First-principles data

r2SCAN+D4 gives O substituting for N in GaAlNSb [Cc] (1 in 8) (remark: doubtful: it includes the strain energy of another functional's geometry) a ΔE_sub of -1.85 eV.
HSE gives the GaAlPSb (010) surface [Cm] (4.1 Å thick film) a valence band maximum below the vacuum level of 5.81 eV.
r²SCAN gives IrRhZnSn [F-43m] an enthalpy of formation of -0.35 eV atom⁻¹.
r²SCAN predicts that the CoAg3Cu2 (11-20) surface [P3m1] (5.4 Å thick film) (remark: doubtful) has a spin polarization near the Fermi level of -23.61 %.
HSE predicts that the MgHfZn (100) surface [P4/nmm] (8.0 Å thick film) has a theoretical band gap of 0.00 eV.
HISS gives the neutral oxygen vacancy (V_O) (site 5 of 8) in TiHf2NbO8 [Pmm2] (24 atoms per supercell) a density of electronic states g(E) within roughly 0.4 eV on either side of the Fermi level of 0.110 states/eV per atom.
HSE gives an iodine dopant on a tellurium site (I_Te) in Cu2SiTe4 [I-42m] (with 3.12% iodine) a density of electronic states g(E) within roughly 0.4 eV on either side of the Fermi level of 0.500 states/eV per atom.
r2SCAN+rVV10 predicts that the neutral indium vacancy (V_In) (site 2 of 2) in In3Al2N5 [Imm2] (30 atoms per supercell) has a total magnetization of the cell of 3 μ_B and a largest local magnetic moment (spin contribution) of 0.664 μ_B.
r2SCAN-L predicts that a magnesium dopant on a scandium site (Mg_Sc) in ScTi2InC [P2/m] (on 1 of 6 sublattice sites) has a density of electronic states g(E) within roughly 0.4 eV on either side of the Fermi level of 0.674 states/eV per atom.
HSE06+D3 gives a sheet of BiSe2 [C2/m] (3 layers) an average nearest-neighbor distance ⟨d_NN⟩ of 2.569 Å, a thickness t measured between outermost atomic centres of 12.98 Å and a mean interlayer distance of 4.883 Å.
In experiments on undoped Bi4Si3O12 (I-43d), the optical gap is 4.35 eV (single crystal, transmission cut-off wavelength). GGA-PBEsol gives a vanadium dopant on a silicon site in bismuth orthosilicate [I-43d] (on 1 of 6 sublattice sites) a theoretical maximum gap around the Fermi energy of 2.551 eV and a theoretical energy gap between occupied and unoccupied states of 0.578 eV.
r²SCAN gives Fe2Ti3O8 [C2/m] an average distance from Fe to its 5 nearest neighbors of 2.062 Å.